First-principles data

crystal; space group; system; experiment; method; remark; result
ordered Cd0.5Zn0.5S0.5Se0.5(11-20) slab; P3m1; 8.2 Å thin film; -; DFT (LDA); -; ionization energy 5.99 eV
RuFe(110) slab; Pm-3m; 10.5 Å thin film; -; DFT-PBE; -; "mean nearest-neighbor separation 2.527 angstrom; film thickness (nucleus to nucleus) 8.604 angstrom; shortest interatomic distance 2.468 angstrom"
zinc gallium oxide (ZnGa2O4); I41/amd; antimony atom occupying a zinc lattice site, 1 out of 4; -; PW91; doubtful: it includes the strain energy of another functional's geometry; substitution energy E_sub 4.33 eV
Ge; Ia-3; (110) surface, 9.8 Å film, hydrogen-capped; -; DFT-PBE; doubtful: it includes the strain energy of another functional's geometry; surface energy γ relative to the bulk crystal and gas-phase H2 0.236 J/m^2
ordered In0.4Al0.6As(11-20) slab; R3m; 8.3 Å thin film; -; DFT-PBEsol; -; ionization energy 5.20 eV
hafnium dioxide (HfO2); Pca21; -; HfO2 (P21/c): volume = 11.53 Å³/atom (diffraction); DFT-r2SCAN; -; volume 11.0 Å^3/atom
TiSiC2; P63mc; antimony atom occupying a titanium lattice site, 25% Sb-doped; -; DFT-PBEsol; doubtful; "net magnetic moment of the simulation cell (spin only) 0.451 μ_B; maximum local spin moment 0.097 μ_B"
ferroelectric LiNbO3; R3c; (11-20) surface, 10.3 Å film; -; DFT-PBEsol; -; surface energy per unit area 1.12 J/m^2
IrCuAl2; Pmmm; silicon atom occupying an aluminum lattice site, -3% equibiaxial strain parallel to (100), Si doping level 12.5%; -; PW91; -; electronic density of states near the Fermi level (within about 0.4 eV) 0.344 states/eV per atom
2H-molybdenum(IV) telluride; P63/mmc; two-dimensional structure, 3 layers thick; MoTe2 (P63/mmc): ionisation energy = 4.9 eV ((0001) face, photoemission); optB88-vdW; -; ionization energy 4.99 eV
Hf2NiCu(010) slab; Amm2; 9.7 Å thin film; -; DFT-PBEsol; -; "mean nearest-neighbor separation 2.562 angstrom; film thickness (nucleus to nucleus) 8.301 angstrom; shortest interatomic distance 2.489 angstrom"
C15 MgZn2; Fd-3m; titanium atom occupying a magnesium lattice site, 1 out of 8; -; revPBE; -; electronic density of states near the Fermi level (within about 0.4 eV) 0.368 states/eV per atom